Computed values

Formula	Space group	System	Functional	Remark	Result	observed
InGaO3	P61	-2% uniaxial strain along [0001]	GGA-PBEsol	-	volume per atom 15.8 Å^3/atom	unstrained InGaO3 (P63/mmc): volume = 11.42 Å³/atom (diffraction)
Cl2 H1 In1	P2_1/m	-	BEEF-vdW	-	formation energy from the elements -0.78 eV/atom	-
lead(II) oxide	Fm-3m	on the lattice of BaO	N12	-	longitudinal wave velocity of the polycrystalline aggregate 2.736 km s⁻¹; aggregate shear-wave velocity VS 1.530 km s⁻¹; ΘD (elastic) 184.4 K	-
intermetallic YRu3AlSn	P6_3/mmc	-	LDA (VWN)	-	DOS near EF (about ±0.4 eV) 1.139 states/eV per atom	-
iron telluride	P6_3/mmc	-	rSCAN	-	net spin moment 1.38 Bohr magnetons per atom	-
ordered MnSe0.2Te0.8	I-4m2	no spin	r²SCAN	doubtful: it relaxed to a cell whose proportions differ from the given one's by over 8%	DOS near EF (about ±0.4 eV) 1.460 states/eV per atom; E − EFM (FM-initialized reference) 2546 meV per Mn atom	-
Co2TiSi2 (cobalt titanium silicide)	I4/mmm	-	PET-OMat-S (machine-learned potential)	-	elastic stiffness coefficient c44 70.11 GPa; VRH Poisson's ratio 0.312; longitudinal wave velocity of the polycrystalline aggregate 6.907 km s⁻¹; aggregate shear-wave velocity VS 3.607 km s⁻¹; ΘD (elastic) 513.0 K	-
Pb2ScBiO6 (lead scandium bismuth oxide)	R-3	+1.5% uniaxial strain along [0001]	optPBE-vdW	-	calculated band gap Eg 1.61 eV	-
Mg2LaAu2Ga2	R-3m	-	PET-MAD-S 1.6 (machine-learned potential)	-	Hill-averaged shear modulus GH 39.81 GPa; Young's modulus (Voigt–Reuss–Hill average) 102.6 GPa; elastic stiffness coefficient c11 154.3 GPa; elastic stiffness coefficient c12 71.86 GPa; elastic stiffness coefficient c13 46.73 GPa; elastic stiffness coefficient c33 107.1 GPa	-
intermetallic Fe3Co3Pd2	P4mm	at 3 GPa	r²SCAN	-	calculated band gap Eg 0.00 eV	-
intermetallic IrCo3Ni	Imm2	-2% biaxial strain in the (010) plane	HSE	-	DOS near EF (about ±0.4 eV) 0.429 states/eV per atom; highest spin magnetic moment among all atomic sites 2.174 μB	-
ZrTi5C4	P3m1	-	PET-OMAD-S (machine-learned potential)	-	formation energy from the elements -0.74 eV/atom	-
SnAu2H8 (tin gold hydride)	P-1	-	HSE06+D3(BJ)	-	DOS near EF (about ±0.4 eV) 0.016 states/eV per atom	-
C18H14O2Se2	P-1	on the lattice of C18H14O2S2	r²SCANh	-	calculated band gap Eg 1.43 eV	-
ZrMoWO8 (zirconium molybdenum tungsten oxide)	Cm	at 12 GPa	G0W0+BSE	-	binding energy of the lowest Q = 0 exciton 0.925 eV; energy of the first bright exciton 3.825 eV; n at 589 nm including e–h interaction 2.426	-
intermetallic Mg3Pd4Ga2	P-3m1	+2.4% biaxial strain in the (0001) plane	DFT-LDA	-	DOS near EF (about ±0.2 eV) 0.374 states/eV per atom	-
cubic tungsten trioxide	-	-	MS-B86bl	-	volume per atom 14.0 Å^3/atom	WO3 (P21/c): volume = 13.24 Å³/atom (diffraction)
PbGeSi	P-3m1	-2.4% biaxial strain in the (0001) plane	SCAN	-	DOS near EF (about ±0.2 eV) 0.355 states/eV per atom	-
Ga4AlN2As3	R3m	-1% uniaxial strain along [1-100]	GGA-PBEsol	-	volume per atom 17.6 Å^3/atom	-
In2Se5 (indium selenide)	Cc	-3% uniaxial strain along [100]	r²SCAN+D3(BJ)	-	electron effective mass m* 0.34 m_e	-
intermetallic NbAlMo6	P4/mmm	+1.5% biaxial strain in the (001) plane	r²SCAN	-	volume per atom 16.1 Å^3/atom	-
RuCo2CuNiAl5	Amm2	-	GGA-PBEsol	-	DOS near EF (about ±0.2 eV) 0.405 states/eV per atom	-
Y2FeCoGe4 (yttrium iron cobalt germanide)	C2	+2.25% biaxial strain in the (001) plane, other dimensions held	HISS	-	calculated band gap Eg 0.00 eV	-
intermetallic MnAuLi	I4mm	on the lattice of MnAuAg	PBEsol+DMFT	-	calculated band gap Eg 0.00 eV	-
TiNbCd8	P4/m	on the lattice of TiNbAu8	HSE	-	calculated band gap Eg 0.00 eV	-
C5 Fe1 O5	C2/c	-2% biaxial strain in the (001) plane	rVV10	doubtful	electron effective mass m* 4.96 m_e	-
LaNbB4 (lanthanum niobium boride)	P6/mmm	-	PET-OMat-S (machine-learned potential)	-	volume per atom 11.3 Å^3/atom	-
FeN	I4/mmm	-	GGA-PBEsol	-	DOS near EF (about ±0.4 eV) 1.153 states/eV per atom; Hill-averaged shear modulus GH 85.98 GPa; Young's modulus (Voigt–Reuss–Hill average) 231.4 GPa; highest spin magnetic moment among all atomic sites 1.985 μB; VRH Poisson's ratio 0.345; longitudinal wave velocity of the polycrystalline aggregate 7.121 km s⁻¹	-
Au2I4BrCl	Pm	on the lattice of Cu2I4BrCl	DSH	-	calculated smallest valence-to-conduction band gap at the same k-point 1.862 eV	-
TiGe2O6	P-31m	on the lattice of ZrGe2O6	GGA-PBEsol	doubtful	hole effective mass (harmonic mean over directions) 1.409 m_e	-
As1 C1 V3	Cmcm	-	HSE	-	calculated band gap Eg 0.00 eV	-
ordered Zr0.75Ti0.25O2	P-43m	-2.4% biaxial strain in the (001) plane	rigid-ion Morse (force field)	-	volume per atom 10.7 Å^3/atom	-